HSE gives tetragonal zirconium palladium antimonide (Zr$_2$PdSb$_3$) (P$\bar{4}$m2) (biaxially strained by +1.5% in the (001) plane) (remark: without LO-TO splitting) a highest Γ-point phonon frequency of 189 1/cm.

GGA-PBEsol predicts that monoclinic strontium calcium cadmium sulfide (SrCa$_4$CdS$_6$) (C2/m) (remark: without LO-TO splitting) has a highest Γ-point phonon frequency of 269 1/cm.

HISS gives Ta2Si (P-3m1) (-3% biaxial strain in the (10-10) plane) (remark: without LO-TO splitting) a highest Γ-point phonon frequency of 464 1/cm.

rVV10 predicts that orthorhombic GeO (Imm2) (at p = 1 GPa) (remark: without LO-TO splitting) has a highest Γ-point phonon frequency of 548 1/cm.

r²SCAN gives rhombohedral HgZn$_4$Se$_2$Te$_3$ (R3m) (remark: without LO-TO splitting) a highest Γ-point phonon frequency of 228 1/cm.

SG4 predicts that rhombohedral Hg$_2$Zn$_3$S$_2$Te$_3$ (R3m) (remark: without LO-TO splitting) has a highest Γ-point phonon frequency of 314 1/cm.

r²SCAN gives trigonal tin germanide (SnGe) (P3m1) (biaxially strained by -0.75% in the (11$\bar{2}$0) plane) (remark: without LO-TO splitting) a highest Γ-point phonon frequency of 257 1/cm.

As measured, YNbO4 (M fergusonite (monoclinic), C2/c) has a highest zone-centre phonon of 832 cm⁻¹ (Raman-active modes only, Raman spectroscopy). GGA-PBEsol predicts that monoclinic yttrium niobium oxide (YNbO$_4$) (P2/c) (remark: without LO-TO splitting) has a highest Γ-point phonon frequency of 793 1/cm.

r²SCAN gives rocksalt TiC (Fm$\bar{3}$m) (uniaxial [001] strain of +0.75%) (remark: without LO-TO splitting) a highest Γ-point phonon frequency of 511 1/cm.

LDA predicts that cubic zinc silicide (Zn$_2$Si) (Fm$\bar{3}$m) (biaxially strained by +1% in the (001) plane) (remark: without LO-TO splitting) has a highest Γ-point phonon frequency of 255 1/cm.

PET-OMat-S (machine-learned potential) gives CdGeP$_2$ chalcopyrite ((001) in-plane biaxial strain of +1%, no out-of-plane cell relaxation) (remark: without LO-TO splitting) a highest Γ-point phonon frequency of 354 1/cm.

r2SCAN+D3(BJ) gives ScSb3Se6 (R3m) (remark: without LO-TO splitting) a highest Γ-point phonon frequency of 270 1/cm.

BEEF-vdW predicts that L10 MnAl (uniaxially strained by +1% along [100], zero transverse strain) (remark: without LO-TO splitting) has a highest Γ-point phonon frequency of 324 1/cm.

PET-MAD-S 1.6 (machine-learned potential) predicts that monoclinic Sr$_2$ZnO$_2$I$_2$ (C2/m) (remark: without LO-TO splitting) has a highest Γ-point phonon frequency of 654 1/cm.

GGA-PBEsol predicts that Rb2SCl4IBr (I4) (on the lattice of K2SCl4IBr) (remark: without LO-TO splitting) has a highest Γ-point phonon frequency of 338 1/cm.

HSE predicts that cubic francium thallium gallium chloride (Fr$_2$TlGaCl$_6$) (Fm$\bar{3}$m) (remark: without LO-TO splitting) has a highest Γ-point phonon frequency of 283 1/cm.

LDA gives tetragonal Ta-Rh compound TaRh (P4/mmm) (remark: without LO-TO splitting) a highest Γ-point phonon frequency of 206 1/cm.

As measured, In3P2Sb (alloy, F-43m) has a highest zone-centre phonon of 295 cm⁻¹ (film, room-temperature Raman scattering). r²SCAN predicts that tetragonal In$_3$P$_2$Sb (I$\bar{4}$m2) (remark: without LO-TO splitting) has a highest Γ-point phonon frequency of 306 1/cm.

r²SCAN gives Ba2Ag2Al (Immm) (on the lattice of Sr2Ag2Al) (remark: without LO-TO splitting) a highest Γ-point phonon frequency of 244 1/cm.

r²SCAN predicts that cubic Sn$_6$SiO$_8$ (F$\bar{4}$3m) (at p = 7.5 GPa) (remark: without LO-TO splitting) has a highest Γ-point phonon frequency of 918 1/cm.

PET-OMat-S+D3(BJ) (machine-learned potential) gives orthorhombic beryllium zinc telluride (BeZnTe$_2$) (Pmc2$_1$) (remark: without LO-TO splitting) a highest Γ-point phonon frequency of 486 1/cm.

EAM (force field) gives MoSi2-type Ti$_2$Pd (uniaxial [100] strain of -2.25%) (remark: without LO-TO splitting) a highest Γ-point phonon frequency of 252 1/cm.

PET-OMat-S+D3(BJ) (machine-learned potential) gives rhombohedral CaAgSeI (R$\bar{3}$m) (remark: without LO-TO splitting) a highest Γ-point phonon frequency of 234 1/cm.

r2SCAN+D3(BJ) predicts that monoclinic ScPS$_2$Se$_2$ (C2) (remark: without LO-TO splitting) has a highest Γ-point phonon frequency of 571 1/cm.